DFT results

According to optB86b-vdW, MoPt2Au2 (#164) (uniaxial strain ε = -1% along [1-100]) has a density of states within about 0.2 eV of the Fermi energy of 0.869 states/eV per atom.
At the r²SCAN+SOC level, Mg2Sb2Se3SI2 (#8) shows a cell volume per atom of 27.7 Å3/atom.
At the evGW0@r²SCAN level, CdI2-type HfS2 shows a calculated band gap of 2.10 eV. As measured, HfS2 (P-3m1) has a band gap of 1.96 eV (1T octahedral layered).
At the PET-MAD-S 1.6 (machine-learned potential) level, NbMoN2 (Pnnm) shows a cell volume per atom of 10.4 Å3/atom.
According to DFT-LDA, Al2CS (#115) (at p = 1.5 GPa) has a calculated minimum vertical band gap of 1.355 eV.
At the HSE level, La2Pd2GeAs (P-6m2) shows a lowest zone-center optical phonon frequency (negative if imaginary) of 43.10 cm^-1.
According to AM05, Hf2WIn (#123) (remark: without LO-TO splitting) has a maximum zone-center phonon frequency (no LO-TO splitting) of 172 cm^-1.
According to r²SCAN, B19 TiAu martensite (under biaxial strain of -3% in the (100) plane) has a maximum distance from Ti to its first-shell neighbors of 2.915 Å and a lattice strain Δd/d0 of the (100) planes of 2.052 %.
At the GGA-PBEsol level, CaPt3Al2 (#191) shows a density ρ of 10.80 g cm⁻³, a mean distance to the closest neighbouring atom of 2.645 Å, a unit-cell parameter a of 5.536 Å, a length of lattice vector c of 3.935 Å and a mean distance d_avg of the 18 nearest atoms from the Ca site of 3.329 Å.
At the optPBE-vdW level, ZrSSe (#12) shows a formation enthalpy of -1.56 eV per atom.
At the HSE level, Pt2NiAl3 (R3m) (+0.5% biaxial strain in the (11-20) plane) shows a calculated band gap of 0.00 eV.
According to GGA-PBEsol, ordered Mg0.5Cd0.5F2 (#109) has a cell volume per atom of 13.1 Å3/atom.
At the r²SCAN level, Ba2CaB2Se4S2 (#2) shows a calculated band gap of 2.24 eV.
According to r²SCAN, Rh3AgGa2 (#10) (remark: without LO-TO splitting) has a maximum zone-center phonon frequency (no LO-TO splitting) of 268 cm^-1.
According to HSE, ordered Mg0.4Cd0.6S (#119) (in the Mg2Cd3Se5 lattice) has a calculated band gap of 2.46 eV.
According to r²SCAN+rVV10, CaPb2I6 (#12) has a conduction-band effective mass of 0.44 m_e.
At the PET-OMat-S (machine-learned potential) level, Be2SnSiAs4 (I-4) (-1.6% biaxial strain in the (110) plane) (remark: without LO-TO splitting) shows a maximum zone-center phonon frequency (no LO-TO splitting) of 569 cm^-1.
At the SevenNet-l3i5 (machine-learned potential) level, Ti4SiC2Sb (#187) shows a bulk modulus K of 143 GPa.
According to SevenNet-0 (machine-learned potential), ordered Ba0.5Sr0.5As (#187) has a second-order elastic constant C44 of 17.72 GPa, a Voigt-Reuss-Hill Poisson ratio ν_VRH of 0.305, a longitudinal sound velocity vl (polycrystalline) of 3.742 km/s, a transverse acoustic velocity vT in polycrystalline form of 1.982 km/s and a θD from elastic constants of 203.6 K.
At the DFT-LDA level, zinc blende Sn0.5Ge0.5 shows a cell volume per atom of 27.3 Å3/atom.
At the SG4 level, Al2GeS (#122) (under biaxial strain of -1.5% in the (110) plane) shows a calculated band gap of 0.89 eV.
According to HSE, LiZrSe2 (#164) (uniaxial strain ε = -1.5% along [0001]) has a density of states within about 0.2 eV of the Fermi energy of 0.350 states/eV per atom, a mean carrier speed at the Fermi energy of 5.993 10⁵ m/s, an energy difference ΔE with respect to the unstrained lattice of 1.260 meV atom⁻¹ and a uniaxial normal stress (compression negative) of -1.384 GPa.
According to GGA-PBEsol, VCrPt4 (Pmmm) (+1.5% uniaxial strain along [010]) has a lowest zone-center optical phonon frequency (negative if imaginary) of 71.04 cm^-1.
At the r²SCAN+D3(BJ) level, Ta2O5 (Pmmn) (+4.5% biaxial strain in the (001) plane) shows a highest Gamma-point phonon wavenumber of the calculated cell of 841.9 cm^-1, an energy difference ΔE with respect to the unstrained lattice of 87.75 meV atom⁻¹ and a mean in-plane stress σ∥ (positive = tensile) of 20.89 GPa.